hexagonal lead sulphide (space group P63/mmc); MACE-MPA-0 (machine-learned potential); elastic stiffness c44: 27.90 GPa; ν_VRH: 0.303; longitudinal sound velocity vl (polycrystalline): 3.257 km/s; polycrystalline transverse sound velocity: 1.730 km/s; Debye temperature from elastic constants: 190.5 K [lab value: PbS (Fm-3m): Poisson's ratio = 0.27 (polycrystal), transverse speed of sound = 2.049 km/s (295 K, Voigt-Reuss-Hill average of measured elastic constants), Debye temperature = 228 K; PbS (NaCl type, Fm-3m): longitudinal speed of sound = 3460 m/s]
trigonal RaCa2Sb2 (space group P-3m1); PET-MAD-S 1.6 (machine-learned potential); elastic stiffness c44: 20.99 GPa; ν_VRH: 0.277; longitudinal sound velocity vl (polycrystalline): 3.498 km/s; polycrystalline transverse sound velocity: 1.941 km/s; Debye temperature from elastic constants: 187.0 K
cubic ScHfIrCu (space group F-43m); PBEsol; elastic stiffness c44: 69.72 GPa; ν_VRH: 0.355; longitudinal sound velocity vl (polycrystalline): 4.368 km/s; polycrystalline transverse sound velocity: 2.071 km/s; Debye temperature from elastic constants: 271.9 K
InNiO3 (space group R3c); PET-OMat-S (machine-learned potential); elastic stiffness c44: 52.03 GPa; ν_VRH: 0.320; longitudinal sound velocity vl (polycrystalline): 5.531 km/s; polycrystalline transverse sound velocity: 2.848 km/s; Debye temperature from elastic constants: 424.1 K
chalcopyrite copper indium selenide; PBEsol; elastic stiffness c44: 32.35 GPa; ν_VRH: 0.339; longitudinal sound velocity vl (polycrystalline): 4.018 km/s; polycrystalline transverse sound velocity: 1.981 km/s; Debye temperature from elastic constants: 229.4 K [lab value: Poisson's ratio = 0.35 (polycrystal, 295 K, from pulse-echo speeds of sound), longitudinal speed of sound = 3.77 km/s (diamond-like, literature experiment), transverse speed of sound = 2.1 km/s (diamond-like, literature experiment), Debye temperature = 218 K (chalcopyrite)]
rhombohedral Co2Cu5Al (space group R-3m); EAM (force field); elastic stiffness c44: 25.63 GPa; ν_VRH: 0.338
tetragonal tungstic oxide (space group P4/nmm); LDA; elastic stiffness c44: 63.29 GPa; ν_VRH: 0.288; longitudinal sound velocity vl (polycrystalline): 7.040 km/s; polycrystalline transverse sound velocity: 3.843 km/s; Debye temperature from elastic constants: 534.4 K [lab value: WO3 (phase not stated): Debye temperature = 380 K (1 to 55 K, calorimetric, heat capacity)]
tetragonal V5WRu4 (space group P4/mmm); SevenNet-l3i5 (machine-learned potential); elastic stiffness c44: 45.49 GPa; ν_VRH: 0.413; longitudinal sound velocity vl (polycrystalline): 5.754 km/s; polycrystalline transverse sound velocity: 2.212 km/s; Debye temperature from elastic constants: 310.8 K
Rb2KNb3O9 (space group P3m1); r2SCAN; elastic stiffness c44: 26.51 GPa; ν_VRH: 0.364; longitudinal sound velocity vl (polycrystalline): 5.320 km/s; polycrystalline transverse sound velocity: 2.462 km/s; Debye temperature from elastic constants: 347.0 K
tetragonal YNiP2 (space group I-4m2); MACE-MPA-0 (machine-learned potential); elastic stiffness c44: 76.34 GPa; ν_VRH: 0.251; longitudinal sound velocity vl (polycrystalline): 6.349 km/s; polycrystalline transverse sound velocity: 3.661 km/s; Debye temperature from elastic constants: 471.4 K
trigonal SrRuFeO6 (space group P312); PET-OMat-S (machine-learned potential); elastic stiffness c44: 36.43 GPa; ν_VRH: 0.326; longitudinal sound velocity vl (polycrystalline): 5.469 km/s; polycrystalline transverse sound velocity: 2.779 km/s; Debye temperature from elastic constants: 384.5 K
Ta4PtNi (space group P4/mcc); EAM (force field); elastic stiffness c44: 59.90 GPa; ν_VRH: 0.368; longitudinal sound velocity vl (polycrystalline): 3.773 km/s; polycrystalline transverse sound velocity: 1.724 km/s; Debye temperature from elastic constants: 227.0 K
rhombohedral TiNb2Mo4Al (space group R-3m); PET-OMat-S (machine-learned potential); elastic stiffness c44: 43.62 GPa; ν_VRH: 0.378; longitudinal sound velocity vl (polycrystalline): 5.479 km/s; polycrystalline transverse sound velocity: 2.424 km/s; Debye temperature from elastic constants: 321.5 K
Sc4Tl3InSe8 (space group R-3m); MACE-MPA-0 (machine-learned potential); elastic stiffness c44: 24.67 GPa; highest Gamma-point phonon wavenumber of the calculated cell: 242.8 cm-1; mixing energy relative to ScInSe2 and ScTlSe2 in the R-3m structure: 2.007 meV/atom; ν_VRH: 0.237; longitudinal sound velocity vl (polycrystalline): 3.422 km/s; polycrystalline transverse sound velocity: 2.010 km/s
trigonal MoRhCo2 (space group P3m1); SevenNet-l3i5 (machine-learned potential); elastic stiffness c44: 43.29 GPa; ν_VRH: 0.383; longitudinal sound velocity vl (polycrystalline): 5.806 km/s; polycrystalline transverse sound velocity: 2.529 km/s; Debye temperature from elastic constants: 360.7 K
tetragonal rubidium hexachlorozirconate (space group I4/m); HSE06; elastic stiffness c44: 1.83 GPa; ν_VRH: 0.331; longitudinal sound velocity vl (polycrystalline): 2.027 km/s; polycrystalline transverse sound velocity: 1.020 km/s; Debye temperature from elastic constants: 107.8 K
rhombohedral In6Al7 (space group R-3m); PET-MAD-S 1.6 (machine-learned potential); elastic stiffness c44: 7.13 GPa; ν_VRH: 0.417; longitudinal sound velocity vl (polycrystalline): 3.599 km/s; polycrystalline transverse sound velocity: 1.358 km/s; Debye temperature from elastic constants: 167.2 K
In2AlNAs2 (space group P3m1); PET-MAD-S 1.6 (machine-learned potential); elastic stiffness c44: 29.04 GPa; ν_VRH: 0.303; HV (empirical estimate): 5.211 GPa; longitudinal sound velocity vl (polycrystalline): 4.800 km/s; polycrystalline transverse sound velocity: 2.552 km/s; Debye temperature from elastic constants: 303.2 K
tetragonal Ta5Nb4Ru (space group P4/mmm); PET-MAD-S 1.6 (machine-learned potential); elastic stiffness c44: 46.23 GPa; ν_VRH: 0.350; longitudinal sound velocity vl (polycrystalline): 3.945 km/s; polycrystalline transverse sound velocity: 1.893 km/s; Debye temperature from elastic constants: 243.7 K
La4YSn3 (space group I4/mcm); MACE-MPA-0 (machine-learned potential); elastic stiffness c44: 18.51 GPa; ν_VRH: 0.262; longitudinal sound velocity vl (polycrystalline): 3.426 km/s; polycrystalline transverse sound velocity: 1.946 km/s; Debye temperature from elastic constants: 204.2 K
Ru2CoNi2Al5 (space group P4mm); MACE-MPA-0 (machine-learned potential); elastic stiffness c44: 106.6 GPa; ν_VRH: 0.260; longitudinal sound velocity vl (polycrystalline): 6.791 km/s; polycrystalline transverse sound velocity: 3.868 km/s; Debye temperature from elastic constants: 549.4 K
tetragonal AgIn2SbTe2 (space group I-4m2); PBEsol; elastic stiffness c44: 21.49 GPa; ν_VRH: 0.337; longitudinal sound velocity vl (polycrystalline): 3.324 km/s; polycrystalline transverse sound velocity: 1.647 km/s; Debye temperature from elastic constants: 170.6 K
Au3Ag2 (space group P4/m); EAM (force field); elastic stiffness c44: 48.86 GPa; ν_VRH: 0.392; longitudinal sound velocity vl (polycrystalline): 3.431 km/s; polycrystalline transverse sound velocity: 1.445 km/s; Debye temperature from elastic constants: 190.0 K
Fe4CoNi11 (space group P4/mmm); EAM (force field); elastic stiffness c44: 115.2 GPa; ν_VRH: 0.312